Calculated properties

We ran r²SCAN on CsCl-type RuSi (Pm-3m) (-1.2% uniaxial strain along [111]) and found that its volume is 12.3 Å³ per atom.
We ran rev-vdW-DF2 on Nb7Au (P4/mmm) and found that its volume is 17.9 Å³ per atom.
When CaMg2NP (P4/mmm) is calculated with AM05, the volume is 16.6 Å³ per atom.
We ran BEEF-vdW on Ni₈AgAu (P2/m) and found that its volume is 12.7 Å³ per atom.
We ran r²SCAN on InAl2BP4 (R3m) (at 4 GPa) and found that its volume is 18.7 Å³ per atom.
When Cu₃Au₂Sn (C2/m) is calculated with PET-OMAD-S (machine-learned potential), the volume is 15.2 Å³ per atom.
When BSi₂As (I4̄2d) is calculated with PBEsol, the volume is 16.1 Å³ per atom.
When hexagonal CdTe is calculated with CHGNet 0.3.0 (machine-learned potential), the volume is 36.6 Å³ per atom. In the lab, CdTe (F-43m) shows a volume of 34.01 Å³/atom (diffraction).
We ran PBEsol on RuCoNiAl3 (P4mm) (-1% biaxial strain in the (110) plane) and found that its volume is 11.9 Å³ per atom.
When Sc₂Cu₃In₂ (R3̄m) is calculated with r²SCAN, the volume is 18.3 Å³ per atom.
We ran PBEsol on Ga4Te5Se (P1) and found that its volume is 29.8 Å³ per atom.
We ran SCAN on SiTe2 (Fd-3m) and found that its volume is 27.1 Å³ per atom.
When Zr₂N₂Te (P6₃/mmc) (at 15 GPa) is calculated with HSE06, the volume is 15.1 Å³ per atom.
When RuO2 (P42/mnm) is calculated with r²SCAN, the volume is 10.4 Å³ per atom. When RuO2 (P42/mnm) is measured, the volume is 10.46 Å³/atom (diffraction).
When CsKAuBi (Ama2) is calculated with PET-OMAD-S (machine-learned potential), the volume is 38.4 Å³ per atom.
When Ge2ZrTiO8 (Cmm2) is calculated with r²SCAN, the volume is 10.5 Å³ per atom.
When CaBi2SnO6 (R3) is calculated with r²SCAN, the volume is 14.8 Å³ per atom.
We ran PBEsol on SnSi2 (Imma) (-2.25% biaxial strain in the (001) plane) and found that its volume is 23.5 Å³ per atom.
We ran PBEsol on gahnite (ZnAl₂O₄) (-1% biaxial strain parallel to (110)) and found that its volume is 9.3 Å³ per atom. Experimentally, unstrained ZnAl2O4 (Fd-3m) has a volume of 9.46 Å³/atom (diffraction).
We ran PBEsol on Zr₂Pt₂GaAl (P6̄m2) and found that its volume is 16.8 Å³ per atom.
We ran r²SCAN+SOC on Au₂Te₂S (C2/m) and found that its volume is 28.3 Å³ per atom.
We ran r²SCAN on LaHfGe (P4/nmm) and found that its volume is 25.2 Å³ per atom.
We ran rSCAN on Zr₂CN (Pmma) and found that its volume is 12.5 Å³ per atom.
We ran LDA on TlIn₄Br₃I₂ (C2/m) and found that its volume is 34.9 Å³ per atom.
We ran r²SCAN on LiNiBr₄ (I4̄) and found that its volume is 30.4 Å³ per atom.
We ran Stillinger-Weber (force field) on Cd₃ZnS₃Se (P3m1) and found that its volume is 24.1 Å³ per atom.
When Pt4Al3Ge (Pm) is calculated with PET-OMAD-S (machine-learned potential), the volume is 15.7 Å³ per atom.
We ran OFR2 on AlTaO4 (F-43m) and found that its volume is 23.8 Å³ per atom. Experimentally, AlTaO4 (C2/m) has a volume of 11.73 Å³/atom (diffraction).
We ran PBEsol on Pt2CoAl3 (P4/mmm) and found that its volume is 13.3 Å³ per atom.
When Sr₂SbBr (R3̄m) is calculated with r²SCAN, the volume is 37.0 Å³ per atom.
We ran HSE06 on Au2AgIn (P4/mmm) and found that its volume is 18.5 Å³ per atom.
When Lu₂C₃N₆ (R32) is calculated with TPSSh, the volume is 14.7 Å³ per atom. In experiments on it, the volume is 15.16 Å³/atom (293 K, diffraction).